Calculated properties

trigonal Sr2CoZnO2Se2 in P3m1, [11-20] axis strained uniaxially by -1.5% by CHGNet 0.3.0+D3(BJ) (machine-learned potential) (remark: not the ground state) → wavenumber of the lowest-lying optical phonon at the Brillouin zone centre (negative if imaginary) 50.93 cm-1
tetragonal InPO4 in I41/amd by DFT (LDA) → compression modulus 173 GPa [lab value: InPO4 (Cmcm): bulk modulus 97 GPa (powder, synchrotron XRD in a diamond anvil cell)]
orthorhombic ordered In2S2Te0.5Se0.5 in Imm2 by DFT-r2SCAN → effective mass of electrons 0.26 m0
monoclinic WNiPt3 in Cm by DFT-r2SCAN → density of electronic states g(E) within roughly 0.4 eV on either side of the Fermi level 0.873 states/eV per atom, highest zone-center phonon frequency of the computed cell 205.7 cm-1, energy of mixing ΔE_mix (reference states: WNi4 and WPt4, both in space group I4/m) -30.19 meV atom⁻¹
tetragonal Hf3PdAg2 in P4/mmm by DFT (LDA) (remark: doubtful: it includes the strain energy of another functional's geometry) → formation enthalpy -0.17 eV per atom
TaPt5 in Cmmm, at 2 GPa by DFT-PBEsol → wavenumber of the lowest-lying optical phonon at the Brillouin zone centre (negative if imaginary) 98.13 cm-1
NbTaC2 in P4mm by DFT-r2SCAN → calculated energy gap 0.00 eV
Ca3MnCuO5 in Imm2 by LDA+SOC → net magnetization 0.37 μB/atom
rhombohedral RbLaIn2Cl6 in R3, under biaxial strain of +1.6% in the (10-10) plane, other dimensions fixed by DFT-r2SCAN (remark: without LO-TO splitting) → highest optical phonon frequency at Γ 240 cm-1
cubic V3RuN in Pm-3m by PET-MAD-S 1.6 (machine-learned potential) → wavenumber of the lowest-lying optical phonon at the Brillouin zone centre (negative if imaginary) 186.3 cm-1
tetragonal NaCaP in P4/nmm by DFT-PBEsol → mh* (harmonic average over directions) 3.585 m0
orthorhombic Ag4ZnCuAl2 in Cmmm by DFT-HSE06 → volume 15.8 A^3/atom
tetragonal Ti2Co in I4/mmm, under 2 GPa pressure by DFT-HSE06 → wavenumber of the lowest-lying optical phonon at the Brillouin zone centre (negative if imaginary) 233.2 cm-1
orthorhombic Pd2B in Pnnm, [001] axis strained uniaxially by +1% by DFT-HSE06 → wavenumber of the lowest-lying optical phonon at the Brillouin zone centre (negative if imaginary) 96.40 cm-1
cubic HfTa in Fd-3m by HISS → calculated energy gap 0.00 eV
tetragonal Ru3ZnSiGe in I4/mmm by MACE-MPA-0 (machine-learned potential) (remark: doubtful: the cell and its end members may not have kept one structure) → energy of mixing ΔE_mix (reference states: Ru3ZnSi2 and Ru3ZnGe2, both in space group P4/mmm) 9.037 meV atom⁻¹